First-principles data

Crystal, Space group, Case, Functional, Remark, Result, expt.
MgZrZn2, -, "(110) film, about 12 Å thick", HSE12s, -, density of states N(E) averaged over approximately E_F ± 0.2 eV 0.423 states/eV per atom, -
Al2 As6 Ga5 P1, I4̄m2, "tin dopant on an arsenic site (Sn_As) (site 2 of 3), site fraction 1/12", SOGGA, doubtful: it includes the strain energy of another functional's geometry, substitutional energy 1.39 eV, -
Cl2 H1 La1, P6₃/mmc, "neutral lithium interstitial defect (Liᵢ), 32-atom supercell, elemental reference states", rVV10, -, ΔE_f 0.24 eV, -
Na3BiO4, P2/c, "(010) surface, 13.4 Å film", r2SCAN, -, electron affinity (EA) 3.50 eV, -
Hf1 Nb1 Zr3, P1̄, -, SevenNet-l3i5 (machine-learned potential), -, V/N 22.4 Å³ per atom, -
MgZn2O3, C2221, "Cu substituting for Mg, 1 in 8", r2SCAN+D3(BJ), -, calculated largest gap near E_F 0.710 eV; calculated energy of the lowest unoccupied state relative to the highest occupied state 0.710 eV, "MgZn2O3 (alloy, P63mc): band gap = 3.99 eV (film, optical transmission)"
Br2 Pb3 S2, -, "film, in (001) orientation,, with a thickness of about 8 Å, orientation given in the ordered crystal's own axes", r2SCAN, -, IP 5.65 eV, -
Ga1 Mg14 Mn1, P6̄m2, -, r2SCAN, -, a-axis length 6.280 Å; unit cell dimension c 10.03 Å, -
As1 Be1 Li1 (112̄0) surface, P6₃mc, t_film = 7.7 Å, HSE06, -, average nearest-neighbour interatomic distance 2.296 Å; separation of the film's two opposite outermost atomic planes 5.954 Å; shortest interatomic distance 2.192 Å, -
As1 K1 S3, P1, "selenium dopant on a sulfur site (Se_S) (2-fold site), site fraction 1/18", r2SCAN, -, substitutional energy 0.12 eV, -
Ta4SeS7, Pm, -, r2SCAN+D3(BJ), -, V/N 19.6 Å³ per atom, -
Ag1 Cr4 Te8 Zn1, F4̄3m, -, PBEsol, -, V/N 25.5 Å³ per atom, -
Cd3 Hg3 Se1 Te5, Pmm2, "neutral mercury vacancy (V_Hg) (site 3 of 3), 24-atom supercell, elemental reference states", SevenNet-l3i5 (machine-learned potential), -, ΔE_f 1.02 eV, -
H2 I1 La1, P3̄m1, "atomically thin sheet, 1 monolayer", rVV10, -, average electron effective mass 1.52 m_0, -
La4Cu2O, I4/mmm, "(100) surface, 7.4 Å film", r2SCAN, -, calculated bandgap energy 0.00 eV, -
In3 La1 Sc2, P4/mmm, -, optB88-vdW, -, density of states N(E) averaged over approximately E_F ± 0.2 eV 0.638 states/eV per atom, -
Ca2 I1 K1 O6, R3, "barium dopant on a potassium site (Ba_K), site fraction 1/4", r2SCAN, -, "a-axis length 5.825 Å; unit cell dimension c 15.51 Å; doped-site bond distance d_avg, averaged over the 3 nearest neighbours 2.512 Å; relative variation of the volume per atom 1.898 %", -
I6 Mg2 Mn1, -, atomically thin sheet, optPBE-vdW, -, IP 6.04 eV, -
HfTaW2Si4C8, Cm, -, PET-MAD-S 1.6 (machine-learned potential), -, incompressibility 208 GPa, -
Ge3 O8 Sn5, Pmm2, "antimony dopant on a tin site (Sb_Sn) (site 4 of 5), site fraction 1/10", HSE06, -, calculated largest gap near E_F 0.285 eV; calculated energy of the lowest unoccupied state relative to the highest occupied state 0.000 eV, -
Al4 Fe7 Ga1, P3̄m1, -, PBEsol, -, magnetization M 1.05 μ_B/atom, -
Au2 N4 Se1 Te1, P1, -, GW (G₀W₀@HSE06), -, calculated bandgap energy 2.37 eV, -
Cd4 S5 Zn1, Imm2, -, Stillinger-Weber (force field), -, incompressibility 63 GPa, -
TiWN, I41md, "(110) surface, 4.5 Å film", r2SCAN, -, density of states N(E) averaged over approximately E_F ± 0.2 eV 0.846 states/eV per atom, -
Hf3 N1 Zr1, Pm3̄m, "phosphorus dopant on a nitrogen site (P_N), site fraction 1/8", r2SCAN-L, -, density of states N(E) averaged over approximately E_F ± 0.4 eV 0.856 states/eV per atom, -
Cl2 I1 Rb1 Sn1, P1̄, -, PBEsol, doubtful, average electron effective mass 0.24 m_0, -
Ga7 Te10, R32, "lead dopant on a tellurium site (Pb_Te) (site 1 of 5), site fraction 1/20", HSE06, -, calculated largest gap near E_F 0.737 eV; calculated energy of the lowest unoccupied state relative to the highest occupied state 0.704 eV, -
Ca1 N4 Sr2 W1, Pmn2₁, "neutral calcium antisite on the tungsten site (Ca_W), calculated in a cell of 32 atoms", TASK, -, M_tot per cell 4 Bohr magnetons, -
Cd2 Se1 Te7 Zn6, Pmm2, -, M08-SO, -, lowest photon energy hν with α ≥ 10 μm⁻¹ 4.261 eV; reflectivity at 589 nm 18.75 %; refractive index at a wavelength of 589 nm 2.528; refractive index at a wavelength of 193 nm 3.544, -
I1 N3 Rb2, P4/mbm, "selenium dopant on a nitrogen site (Se_N) (5-fold site), site fraction 1/12", PBEsol, -, substitutional energy 2.17 eV, -
Ga2 Hf1 Y2, -, "film, in (100) orientation,, roughly 14 angstroms thick, using the ordered phase's crystallographic axes, outermost gallium atoms replaced by aluminum", r2SCAN, -, WF 3.42 eV, -
IrRh2Ni2Al5, R3m, "(11-20) surface, 8.3 Å film", N12, -, WF 4.67 eV, -